DFT results

Compound  Symmetry  Case  lab value  Functional  Remark  Result
Mn2CoBi3S6  C2/m  -  -  r2SCAN  doubtful  isotropic shear modulus μ (Hill approximation) 17.97 GPa; VRH-averaged elastic modulus E 49.84 GPa; frequency of the highest optical mode at Γ in the computed cell 325.4 cm⁻¹; enthalpy of mixing ΔH_mix from the R-3m end members MnBiS2 and CoBiS2 17.99 meV per atom; polycrystalline Poisson's ratio ν (Hill average) 0.386; polycrystalline longitudinal elastic wave velocity v_l 3.906 km s⁻¹
ZnSe  P4/nmm  -  ZnSe (F-43m): band gap 2.8 eV (bulk)  r²SCAN+rVV10  -  calculated band gap 2.1 eV
VSiSb(100)  P4/nmm  5.3 Å film  -  PBEsol+DMFT  -  maximum dynamically screened moment of a d shell in the paramagnetic state 2.184 μ_B; largest instantaneous d-shell magnetic moment 2.761 μ_B
Pd2PtGe2(010)  Cmc21  13.6 Å film  -  MS-B86bl  -  DOS near E_F (about ±0.2 eV) 0.259 states/eV per atom
Cs3CdBr5  I4/mcm  -  -  HSE06  -  calculated widest DOS gap near the Fermi level E_F 4.331 eV; calculated HOMO-LUMO energy gap ΔE_HL 4.331 eV
YPt2Si  Pnma  Ge_Si defect, 1 in 8  -  PBEsol  -  DOS near E_F (about ±0.4 eV) 0.373 states/eV per atom
Fe2PdNi5  Pbam  -  -  r2SCAN  -  magnetic moment 1.3 μB/atom
PuNiC2(010)  Amm2  4.5 Å film  -  HSE03  -  work function φ 3.6 eV
Zn2SnAs3(010)  Cc  12.2 Å film  -  PET-MAD-S 1.6 (machine-learned potential)  -  surface energy 0.7 J m-2
Nb10MoW  C2/m  -  -  PET-MAD-S 1.6 (machine-learned potential)  -  average volume per atom 18 Å³ per atom
Cu2GaAlO4  Pmma  F_i^{×} defect, 32-atom cell  undoped CuAl0.5Ga0.5O2 (alloy, R-3m): band gap 2.84 eV (optical absorption)  HSE06  -  calculated widest DOS gap near the Fermi level E_F 0.817 eV; calculated HOMO-LUMO energy gap ΔE_HL 0.622 eV; net spin magnetic moment per cell 1 μ_B; maximum local spin moment 0.579 μ_B
Ga3Al2N3Sb2  Cm  -  -  r2SCAN  -  calculated band gap 0.0 eV
As2Se3  -  S_Se defect (3-fold site) in a sheet, 1 in 27  -  PBEsol+D3  -  CBM depth below vacuum 4.7 eV
Hf5Te4  I4/m  Sc_Hf defect (13-fold site), 1 in 15  -  optPBE-vdW  -  DOS near E_F (about ±0.4 eV) 0.627 states/eV per atom
PtNi8(101)  I4/mmm  12.8 Å film  -  HSE06  doubtful: it includes the strain energy of another functional's geometry  surface energy 1.4 J m-2
Ti4C2GeSn  P-6m2  In_Sn defect, 1 in 4  -  BEEF-vdW  -  DOS near E_F (about ±0.4 eV) 0.450 states/eV per atom
ScGe2TaO8  I-4m2  N_O defect (site 1 of 2), 1 in 32  -  PBEsol  -  calculated HOMO-LUMO energy gap ΔE_HL 0.518 eV
MnAl2O4 spinel  -  -  -  PBEsol  not the ground state  Debye temperature derived from elastic moduli 680.8 K
Sr2ScO3Cl(100)  P4/nmm  10.2 Å film  -  HSE06  -  VBM depth below vacuum 5.3 eV
La2Pt2Ge3  P21/m  Si_Ge defect (3-fold site), 1 in 12  -  r2SCAN  -  a-axis lattice constant 4.423 Å; b 7.114 Å; lattice constant c 9.600 Å; mean dopant-site bond length (CN = 3) 2.467 Å; lattice volume change on a per-atom basis -0.361 %
Nb3W4  R-3m  -  -  r2SCAN  -  calculated band gap 0.0 eV
ZrSe2  R-3m  two-dimensional crystal, 2 layers  ZrSe2 (P-3m1): electron affinity 5.02 eV ((001) face, photoemission threshold minus known band gap)  r²SCAN+D3(BJ)  -  CBM depth below vacuum 5.2 eV
Mn3Sn2Se2  R-3m  -  -  r2SCAN  -  DOS near E_F (about ±0.4 eV) 0.599 states/eV per atom; spin polarization near E_F -2.08 %; maximum local spin moment 2.787 μ_B
ZrNbNiP(010)  P21/m  5.3 Å film  -  TM  -  work function φ 3.7 eV
SrLaAgS2Te  Cmcm  S_Ag^{×} defect, 36-atom cell, from the pure elements  -  SevenNet-0 (machine-learned potential)  -  E_f 0.9 eV
BaY2NiO5(100)  Immm  7.5 Å film  -  HISS  not the ground state  CBM depth below vacuum 1.3 eV
SrTe(10-10)  P63/mmc  15.9 Å film  bulk SrTe (Fm-3m): smallest direct gap 3.6 eV (optical spectroscopy)  PBEsol+D3(BJ)  -  calculated band gap 1.6 eV
Sn7Ge4Si3  Cm  Al substituting for Ge (next to 3 Ge and 1 Sn), 1 in 12  -  r2SCAN  -  substitution energy E_sub -0.1 eV
Mn5CuGe2  Amm2  -  -  r2SCAN  -  density ρ 7.575 g/cm^3; mean nearest-neighbour (NN) spacing 2.597 Å; a-axis lattice constant 4.312 Å; b 5.360 Å; lattice constant c 9.173 Å; mean separation ⟨d⟩ between manganese and its 12 closest neighbors 2.658 Å
CaMgAu4In2  C2/m  -  -  mBEEF  -  DOS near E_F (about ±0.4 eV) 0.308 states/eV per atom
Cs2TaBr6  Fm-3m  -  -  r2SCAN  -  a-axis lattice constant 10.86 Å
FeNb2TeS5  Cm  -  -  rVV10  -  formation energy from the elements -0.8 eV per atom